Computed values

Task: estimate the HSE06@PBE result for alpha-Si$_3$N$_4$.
Answer: calculated band gap 6.13 eV
As measured, it has an optical gap of 5.6 eV (powder, diffuse reflectance edge).

Task: estimate the GGA-PBEsol result for Sc$_2$O$_3$ (R$\bar{3}$c) (under 2 GPa).
Answer: calculated band gap 4.19 eV
In experiments on Sc2O3 (Ia-3) at ambient pressure, the band gap is 6.0 eV (approximate).

Q: What does GGA-PBE give for LuGaO$_3$ (C2/m) (remark: doubtful)?
A: The volume is 12.1 Å³/atom.

Q: What does GGA-PBEsol give for rock-salt RbH (Fm-3m)?
A: The shear modulus (Hill average) is 9.15 GPa, the Young's modulus (Hill average) is 22.06 GPa, the elastic constant C11 is 28.39 GPa, the elastic constant C12 is 4.58 GPa and the elastic constant C44 is 7.66 GPa.

Task: estimate the vdW-DF-C09 result for CoCu (P2/m).
Answer: magnetic moment 0.75 μB/atom

Task: estimate the GGA-PBE result for GeHf$_5$N$_8$ (I$\bar{4}$) ((001)-plane biaxial strain: -1%).
Answer: volume 13.1 Å³/atom

Q: What does EAM (force field) give for FeCoPdNi (P4mm)?
A: The volume is 12.2 Å³/atom.

Q: What does r²SCAN give for LaLuSi$_2$O$_7$ (C2) (+2.25% shear deformation between [100] and [010])?
A: The energy relative to the unstrained cell is 0.958 meV/atom and the shear stress is 1.056 GPa.